Calculated properties

* NbP [P6̄m2, no. 187]: DFT-PBEsol (remark: without LO-TO splitting) highest Γ-point phonon frequency 370 cm⁻¹ [experiment: NbP (non-centrosymmetric body-centred tetragonal (NbAs type), I41md): highest zone-centre phonon = 389.2 cm⁻¹ (single crystal, 300 K, polarized micro-Raman)]